First-principles data

Compound	Symmetry	System	Functional	Cell volume per atom [Å³/atom]	experimental value
tetragonal barium lanthanum manganese sulfide (BaLa2MnS5)	I4/mcm, tetragonal	spins ferromagnetic	DFT-r2SCAN	24.7	BaLa2MnS5 (I4/mcm): volume 24.40 Å³/atom (diffraction)
CoFe	C2/m	+1.5% biaxial strain in the (001) plane	PET-OMat-S (machine-learned potential)	10.7	unstrained CoFe (Pm-3m): volume 11.66 Å³/atom (diffraction)
orthorhombic yttrium tungsten phosphide (YWP3)	Cmcm, orthorhombic	-	SCAN+rVV10	27.6	-
FeCo2Sn	P4/mmm	+1.6% biaxial strain in the (001) plane	DFT-r2SCAN	13.6	-
cubic Hf-Sc-Ir compound HfScIr2	Fm-3m, cubic	-	DFT-r2SCAN	17.1	-
trigonal manganese gallium sulfide (Mn2Ga2S5)	P-3m1, trigonal	spins alternating (11-20) planes	rev-vdW-DF2	19.6	-
monoclinic CdSn2O2Br2	C2/m, monoclinic	-	r2SCAN+rVV10	22.5	-
trigonal Zr2TiSe3Te3	P3m1, trigonal	-	rev-vdW-DF2	26.3	-
monoclinic ordered CaBiO2I0.25Br0.75	Cm, monoclinic	-	DFT-PBEsol	19.8	-
orthorhombic scandium zinc oxide (Sc3ZnO)	Cmcm, orthorhombic	-	DFT-PBEsol	16.1	-
delta-Ni2Si	-	+1% uniaxial strain along [010]	DFT-r2SCAN	10.7	unstrained Ni2Si (Pnma): volume 10.92 Å³/atom (diffraction)
rhombohedral BaTiO3	-	-	MS-B86bl	13.2	volume 12.84 Å³/atom (diffraction)
CaTiAs2O8	P-3	-	optB86b-vdW	13.2	-
tetragonal V-Mn-Cu compound V5Mn4Cu	P4/mmm, tetragonal	-	SevenNet-l3i5 (machine-learned potential)	12.0	-
Fe4CoNi3	P4mm	+3% biaxial strain in the (100) plane	MEAM (force field)	11.9	-
cubic iridium antimonide (IrSb)	F-43m, cubic	-	r2SCAN+SOC	25.4	-
monoclinic Cu2CdSnSeTe3	Cm, monoclinic	-2% uniaxial strain along [100]	MACE-MPA-0 (machine-learned potential)	29.5	-
SiGeSb2Se6	R-3	R-3 order with 0% unlike pairs	MACE-MPA-0+D3(BJ) (machine-learned potential)	26.2	-
tetragonal Cs2CrF2I4	I4/mmm, tetragonal	-	PET-OMat-S (machine-learned potential)	39.7	-
orthorhombic silver zinc gallium sulfide (AgZn2GaS4)	Aem2, orthorhombic	-	DFT-r2SCAN	20.5	-
orthorhombic mercury zinc oxide (Hg2ZnO3)	Cmc21, orthorhombic	-	DFT-PBEsol	15.4	-
tetragonal Co-Ni-Cu compound Co3NiCu2	P4mm, tetragonal	-	PET-OMat-S (machine-learned potential)	11.2	-
triclinic CaZrSiGeO7	P1, triclinic	-	rigid-ion Morse (force field)	13.1	-
wurtzite ZnTe	-	+1.5% biaxial strain in the (11-20) plane	Stillinger-Weber (force field)	28.8	unstrained ZnTe (P63mc): volume 27.59 Å³/atom (diffraction)
triclinic iron rhodium sulfide (FeRh2S4)	P-1, triclinic	+1% uniaxial strain along [001]	PET-OMat-S (machine-learned potential)	16.3	-
tetragonal iron cobalt silicide (Fe5CoSi2)	P-4m2, tetragonal	-	SevenNet-l3i5 (machine-learned potential)	11.0	-
monoclinic ordered IrCoSi0.75Ge0.25	Pm, monoclinic	-	PET-OMat-S (machine-learned potential)	12.6	-
rhombohedral GeBi2Se2Te2	R-3m, rhombohedral	at 2 GPa	r2SCAN+rVV10	27.0	-
trigonal Nb4Si2BC	P312, trigonal	-	DFT-r2SCAN	14.2	-
monoclinic niobium vanadium oxide (NbVO5)	Cc, monoclinic	+2% uniaxial strain along [010]	DFT-r2SCAN	11.3	-
triclinic C14H10N4O4	P-1, triclinic	-	rVV10	10.2	volume 10.53 Å³/atom (298 K, diffraction)
Na2MgSnSSe3	Cm	-	PET-OMAD-S (machine-learned potential)	28.6	-